We ran PBEsol on a Cd-for-Zn substitution in ZnIn₂SiO₆ [R3̄] (1 of 4 replaced) and found that its calculated largest Eg near the Fermi energy is 1.524 eV and its calculated E_gap (HOMO-LUMO) is 1.524 eV. When SrCa₃O₄ [Pm3̄m] is calculated with optB88-vdW, the calculated largest Eg near the Fermi energy is 3.380 eV and the calculated E_gap (HOMO-LUMO) is 3.380 eV. We ran r²SCAN on F substituting for O in MgCoO3 [R-3] (1 in 24) (remark: doubtful: the cells may differ in a second way, such as a distortion that only some of them made, so their differences needn't come from the stated change) and found that its calculated largest Eg near the Fermi energy is 0.717 eV and its calculated E_gap (HOMO-LUMO) is 0.274 eV. Measurements on undoped HgTe (F-43m) find a band gap of 0.0 eV (300 K). When a Ge-for-Te substitution in HgTe [P3₂21] (dopant: Ge, 16.7%) is calculated with HSE06, the calculated largest Eg near the Fermi energy is 0.477 eV and the calculated E_gap (HOMO-LUMO) is 0.477 eV. As measured, undoped BaScCuS3 (Cmcm) has a band gap of 2.06 eV (powder, diffuse reflection spectroscopy). When a P-for-S substitution (6-fold site) in BaScCuS₃ [Cmcm] (1 of 18 replaced) is calculated with PBEsol, the calculated largest Eg near the Fermi energy is 0.612 eV and the calculated E_gap (HOMO-LUMO) is 0.000 eV. We ran r2SCAN+rVV10 on a neutral missing F atom (next to 1 V) in Rb₂VF₄ [I4/mmm] (periodic cell with 28 atoms) and found that its calculated largest Eg near the Fermi energy is 1.211 eV and its calculated E_gap (HOMO-LUMO) is 1.211 eV. When UPdCu₄ [F4̄3m] is calculated with HSE06, the calculated largest Eg near the Fermi energy is 0.440 eV and the calculated E_gap (HOMO-LUMO) is 0.440 eV. When RbK₂TeH [P4/mmm] is calculated with mBEEF, the calculated largest Eg near the Fermi energy is 3.484 eV and the calculated E_gap (HOMO-LUMO) is 3.484 eV. When BaSiO₃ [P2₁2₁2₁] is calculated with TPSSh, the calculated largest Eg near the Fermi energy is 5.966 eV and the calculated E_gap (HOMO-LUMO) is 5.966 eV. When an In-for-Al substitution (next to 4 As) in GaAl₃PAs₃ [Amm2] (1 of 18 replaced) is calculated with mTASK, the calculated largest Eg near the Fermi energy is 2.205 eV and the calculated E_gap (HOMO-LUMO) is 2.205 eV. We ran GAM on a Hg-for-Zn substitution (site 4 of 4) in Cd₂Zn₄SSe₅ [Cm] (1 of 12 replaced) and found that its calculated largest Eg near the Fermi energy is 1.130 eV and its calculated E_gap (HOMO-LUMO) is 1.130 eV. Experimentally, undoped GeO2 (rutile, P42/mnm) has a band gap of 4.68 eV (10 K, optical absorption). We ran r2SCAN50 on Te substituting for O in rutile GeO2 [P42/mnm] (1 in 32) and found that its calculated largest Eg near the Fermi energy is 4.634 eV and its calculated E_gap (HOMO-LUMO) is 4.634 eV. When a F-for-O substitution (5-fold site) in Rb₂Sb₂Al₂O₇ [P3̄m1] (1 of 14 replaced) is calculated with MS-B86bl, the calculated largest Eg near the Fermi energy is 1.705 eV and the calculated E_gap (HOMO-LUMO) is 0.892 eV. Experiment gives FeF3 (pyrochlore, Fd-3m) an ordered moment of 3.32 μB (for Fe, neutron diffraction). When FeF₃ [I4₁/amd] is calculated with HSE12s, the calculated largest Eg near the Fermi energy is 6.228 eV, the calculated E_gap (HOMO-LUMO) is 6.228 eV and the highest spin moment of any atom is 4.368 μ_B. When Tl₂CrFeF₆ [I4/mmm] is calculated with HSE06, the calculated largest Eg near the Fermi energy is 2.573 eV, the calculated E_gap (HOMO-LUMO) is 2.573 eV and the highest spin moment of any atom is 3.727 μ_B. We ran HSE06+D3(BJ) on a neutral Se vacancy (site 4 of 6) in In2Ga2SSe3 [P1] (32-atom cell) and found that its calculated largest Eg near the Fermi energy is 1.182 eV and its calculated E_gap (HOMO-LUMO) is 1.182 eV.